| formula | symmetry | system | method | remark | result | lab value |
|---|---|---|---|---|---|---|
| BaMgPd₂Cd₂ | P3̄m1, trigonal | - | DFT (r2SCAN) | without LO-TO splitting | highest optical phonon frequency at Γ 193 cm^-1 | - |
| PbCl₄ | C2/c, monoclinic | at 3 GPa | MACE-MPA-0+D3(BJ) (machine-learned potential) | without LO-TO splitting | highest optical phonon frequency at Γ 318 cm^-1 | - |
| La₂SnSi₃Sb₂ | Fmmm, orthorhombic | - | DFT (r2SCAN) | - | mass per unit volume 6.211 g/cc; mean nearest-neighbour distance 3.195 Å; lattice constant a 8.999 Å; length of lattice vector b 9.072 Å; cell length c 9.489 Å; average nearest-neighbor distance around Sn (CN = 12) 3.249 Å | - |
| CdHfN₂ | I4₁/amd, tetragonal | - | WC | - | bulk modulus 190 GPa | - |
| ZrPtGe | F4̄3m, cubic | at 4.5 GPa | DFT-LDA | - | volume per atom 18.5 A^3/atom | ZrPtGe (Pnma) at ambient pressure: volume 16.91 Å³/atom (295 K, diffraction) |
| TiV₃Ru₄ | P4/mmm, tetragonal | - | MACE-MPA-0 (machine-learned potential) | - | lowest optical phonon frequency at Γ (imaginary shown as negative) 77.44 cm^-1 | - |
| V4Ru6ZnIn | I4/mmm | - | PET-MAD-S 1.6 (machine-learned potential) | - | S-wave velocity of the polycrystalline material 2.980 km s⁻¹; ΘD (elastic) 410.8 K | - |
| CaMg₆Y | P6̄m2, hexagonal | - | hybrid DFT (HSE06) | - | N(E) within ~0.2 eV of EF 0.638 states/eV per atom | - |
| Ti3Se | Cmcm | - | HSEsol | - | calculated Eg 0.00 eV | - |
| CaBePH | P3m1 | - | DFT (PBEsol) | - | ΘD (elastic) 686.2 K | - |
| Cs₃RbTe₂ | P4̄m2, tetragonal | - | DFT (PBEsol) | - | heat of formation -1.02 eV per atom | - |
| LaPt₂Ag₃ | P6/mmm, hexagonal | - | DFT (PBEsol) | - | calculated Eg 0.00 eV | - |
| YScAlN₃ | P3m1, trigonal | +1% uniaxial strain along [0001] | LAK | - | volume per atom 11.7 A^3/atom | - |
| InGaSTe₂ | Cc, monoclinic | -1.5% biaxial strain in the (001) plane, other dimensions held | evGW@r²SCAN | - | calculated Eg 2.53 eV | - |
| Sn2TiSe4S2 | C2/m | - | DFT-LDA | doubtful: it includes the strain energy of another functional's geometry | heat of formation -0.62 eV per atom | - |
| MoO₃-II | - | +1.5% uniaxial strain along [001] | r²SCAN+rVV10 | - | energy relative to the unstrained structure 0.308 meV atom⁻¹; axial stress under uniaxial loading (tensile positive) 0.430 GPa | - |